{"formula": "Hf2W2C3N", "sg": "P63/mmc", "xc": "DFT-PBE", "E_form [eV per atom]": -0.7}
{"formula": "Mn2CoZn2", "sg": "I4/mmm", "xc": "DFT-r2SCAN", "magnetic moment [Bohr magnetons per atom]": 0.0}
{"formula": "CsTl4F5", "sg": "P-1", "xc": "r2SCAN+rVV10", "E_form [eV per atom]": -2.1}
{"formula": "palladium dioxide", "sg": "Pnnm", "case": "without spin polarization", "xc": "DFT-r2SCAN", "E_form [eV per atom]": -0.4}
{"formula": "SrHf(BO3)2", "sg": "R-3", "xc": "DFT-HSE06", "calculated direct band gap [eV]": 7.17}
{"formula": "beta-hafnium nitride chloride", "xc": "DFT-PBE", "calculated direct band gap [eV]": 2.50, "experimental value": "smallest direct gap = 4.0 eV (powder, optical spectroscopy)"}
{"formula": "KCuMnTe2", "sg": "I-4m2", "xc": "a test of r2SCAN's magnetic order (no splitting calculated)", "HSE06 mean altermagnetic band splitting [eV]": 0.000}
{"formula": "SrAl2Si4", "sg": "Cmc21", "case": "without spin polarization", "xc": "r2SCAN+D3", "crystallographic density D_x [g/cm3]": 2.86, "electronic density of states at the Fermi level N(E_F) [per eV per atom]": 0.068}
{"formula": "karelianite (vanadium(III) oxide)", "xc": "DFT-r2SCAN", "site magnetic moment (max.) [Bohr magnetons]": 1.42, "μ_0M_s [T]": 0.00, "abs(P(E_F)) [%]": 0.0, "energy of the lowest non-ferromagnetic order relative to the ferromagnetic state [meV per magnetic atom]": -15, "experimental value": "ordered moment = 1.2 μB (for V)"}
{"formula": "CeZnF6", "sg": "R-3", "xc": "r2SCAN+U", "crystallographic density D_x [g/cm3]": 4.28, "formation energy with respect to competing phases [meV atom⁻¹]": 40}
{"formula": "LaBeH5", "sg": "Imm2", "xc": "DFT-r2SCAN", "E_form [eV per atom]": -0.4}
{"formula": "lithium ditellurite", "sg": "Pccn", "xc": "DFT-r2SCAN", "crystallographic density D_x [g/cm3]": 4.47, "formation energy with respect to competing phases [meV atom⁻¹]": -4, "E_coh [eV per atom]": 3.97}
{"formula": "Li4(PO4)Br", "sg": "P4/nmm", "xc": "DFT-PBE", "cell volume per atom [Å3/atom]": 12}
{"formula": "Er3NiAl2Si3", "sg": "Amm2", "xc": "DFT-r2SCAN", "E_form [eV per atom]": -0.7}
{"formula": "La2Al3I12Cl3", "sg": "R32", "xc": "DFT-r2SCAN", "cell volume per atom [Å3/atom]": 67}
{"formula": "K2Cd3Pb", "sg": "P63/mmc", "xc": "DFT-PBE", "magnetic moment [Bohr magnetons per atom]": 0.0}
{"formula": "Sc3Ir10Zn7", "sg": "C2/m", "xc": "DFT-r2SCAN", "magnetic moment [Bohr magnetons per atom]": 0.0}
{"formula": "LiOH·H2O", "sg": "Pmn21", "xc": "DFT-HSE06", "calculated electronic band gap [eV]": 6.9}
{"formula": "GdScAl2", "sg": "Fm-3m", "xc": "DFT-r2SCAN", "magnetic moment [Bohr magnetons per atom]": 0.0}
{"formula": "Fe2O(PO4)", "sg": "C2/c", "xc": "r2SCAN+U", "cell volume per atom [Å3/atom]": 11, "experimental value": "volume = 11.10 Å³/atom (diffraction)"}
{"formula": "lithium tetrahydroborate", "sg": "P42/nmc", "xc": "r2SCAN+D4", "crystallographic density D_x [g/cm3]": 0.81, "formation energy with respect to competing phases [meV atom⁻¹]": 27, "experimental value": "LiBH4 (Pnma): density = 0.666 g/cm³"}
{"formula": "Na2AuBi", "sg": "Cmcm", "xc": "the RPA on formation and cohesion (on PBEsol's orbitals)", "atomisation energy per atom within the random phase approximation (RPA) [eV per atom]": 2.35, "RPA formation energy [eV per atom]": -0.41}
{"formula": "wurtzite ZnS", "sg": "P63mc", "xc": "an optimally tuned hybrid with spin-orbit coupling", "calculated electronic band gap [eV]": 4.1, "experimental value": "band gap = 3.91 eV (2H, 2 K, gap at Gamma)"}
{"formula": "MnVS2", "sg": "P63mc", "xc": "DFT-r2SCAN", "magnetic moment [Bohr magnetons per atom]": 0.0}